Crystal & Symmetry & Case & Theory & Remark & Result & observed \\
\hline
β-Si3N4 & P63/m & (0001) surface, 5.9 Å film & HSE06 & - & computed smallest direct gap 3.571 eV & bulk Si3N4 (Fd-3m): band gap 4.85 eV (powder, soft X-ray emission and absorption) \\
Mg$_{2}$Cd$_{2}$ZnHgO$_{6}$ & No. 8 & - & LDA & - & energy of mixing from MgCdZnO3 and MgCdHgO3 in the Cm structure 3.801 meV/atom & - \\
ordered Ta$_{0.5}$Nb$_{0.5}$N & No. 187 & neutral Ta-on-Nb antisite defect (TaNb), 36-site supercell & PBEsol & - & density of states within about 0.4 eV of the Fermi level 0.090 states/eV per atom & - \\
LiCo$_{2}$GaO$_{4}$ & No. 12 & (010) facet, film thickness 5.7 Å & r2SCAN+rVV10 & - & density of states within about 0.2 eV of the Fermi level 0.642 states/eV per atom & - \\
Cu$_{2}$Cd$_{5}$ & No. 194 & - & r2SCAN & - & density of states within about 0.4 eV of the Fermi level 0.240 states/eV per atom & - \\
CrFeCoSi & F-43m & - & PW91 & doubtful & density of states within about 0.4 eV of the Fermi level 0.956 states/eV per atom; spin polarisation near the Fermi level -0.37 %; largest spin moment on one atom 2.230 μB & - \\
1T-titanium diselenide & - & freestanding sheet, 1 ML & LDA & - & work function 5.58 eV & - \\
ordered Sn$_{0.5}$Ge$_{0.5}$Te & No. 8 & (010) facet, film thickness 6.5 Å & HSE06 & - & electron affinity 4.11 eV & - \\
Sn6TeSSe10 & - & sheet & PBEsol+D3(BJ) & doubtful: it includes the strain energy of another functional's geometry & energy of mixing from Sn3SSe5 and Sn3TeSe5 as such sheets 0.205 meV/atom & - \\
Ga3P2As & P3m1 & (11-20) surface, 7.9 Å film & vdW-DF-cx & - & electron affinity 3.94 eV & - \\
HfWTi$_{2}$O$_{8}$ & No. 35 & - & HSE03 & - & largest spin moment on one atom 0.473 μB & - \\
La$_{2}$ScAlO$_{6}$ & No. 148 & - & optB88-vdW & - & formation energy -3.78 eV per atom & - \\
eta-AuSn4 & Ccce & (001) surface, 10.0 Å film & PBE & - & work function 4.29 eV & - \\
Ge$_{2}$Al$_{2}$S$_{5}$ & No. 164 & - & rev-vdW-DF2 & - & volume 19.1 Å³ per atom & - \\
PbSn$_{2}$O$_{3}$ & No. 11 & Au replacing Sn (AuSn) (site 2 of 2), 1 out of 8 & r2SCAN & - & density of states within about 0.4 eV of the Fermi level 0.099 states/eV per atom & - \\
TiSi (titanium monosilicide) & - & thin (001)-oriented layer, ~10 Å thick & LDA & - & work function 4.30 eV & - \\
Ta4NbVN6 & P3 & - & BLYP & - & density of states within about 0.4 eV of the Fermi level 0.215 states/eV per atom; energy of mixing from Ta5VN6 and Nb5VN6 in the P-6 structure -2.893 meV/atom & - \\
PdNi & No. 166 & (11-20) facet, film thickness 4.0 Å & LDA & - & work function 4.77 eV & - \\
SrIr2 & I41/amd & under -1% of biaxial strain in the (001) plane & PBE & - & density of states within about 0.4 eV of the Fermi level 1.000 states/eV per atom & - \\
LaScSi & No. 139 & (100) facet, film thickness 8.7 Å & WC & - & density of states within about 0.2 eV of the Fermi level 1.459 states/eV per atom & - \\
BaCaSn$_{2}$O$_{6}$ & No. 225 & - & LDA & doubtful: it includes the strain energy of another functional's geometry & energy of mixing from BaSnO3 and CaSnO3 in the Pm-3m structure 8.779 meV/atom & - \\
In$_{2}$AlN$_{3}$ & No. 156 & neutral vacancy on the In sublattice (VIn) (site 1 of 2), 24-atom host supercell, chemical potentials taken from the elemental phases & PBEsol & - & formation energy 6.53 eV & - \\
BaAg$_{2}$SnSe$_{4}$ & No. 23 & (010) facet, film thickness 7.7 Å & HSE06@PBE & - & electron affinity 3.90 eV & - \\
L21 LuCu$_{2}$In & - & (110) facet, film thickness 9.3 Å & PBE & - & work function 3.87 eV & - \\
GaN & - & (10-10) film, about 8 Å thick, with In for the outermost Ga & HSE06@PBE & - & ionization potential 5.55 eV & - \\
ordered GaTe$_{0.5}$Se$_{0.5}$ & No. 186 & freestanding sheet, 1 ML & LDA & doubtful & electron affinity 3.98 eV & - \\
HfSn$_{4}$S$_{7}$Se$_{3}$ & No. 1 & Te replacing Se (TeSe) (site 1 of 3), 1 out of 6 & PBE+D3(BJ) & - & lattice constant a 3.715 Å; lattice constant b 8.689 Å; lattice constant c 11.60 Å; mean distance from the doped site to its 3 nearest neighbours 2.881 Å; change in volume per atom 1.375 % & - \\
InGa3Se3S & P3m1 & Sn substituting for In, 1 in 4 & LDA & doubtful: it includes the strain energy of another functional's geometry & substitution energy 1.14 eV & - \\
silicon-I & - & (111) facet, 18.8 Å slab, dangling bonds saturated with H & HSEsol & - & ionization potential 5.12 eV & - \\
W2MoSi6 & Fmmm & - & SevenNet-0 (machine-learned potential) & - & volume 13.7 Å³ per atom & - \\
Ti3Ag & P63/mmc & (0001) surface, 7.2 Å film & LDA & - & density of states within about 0.2 eV of the Fermi level 1.869 states/eV per atom & - \\
Ta3Nb3AsP5 & Cm & - & PBEsol & - & formation energy -0.99 eV per atom & - \\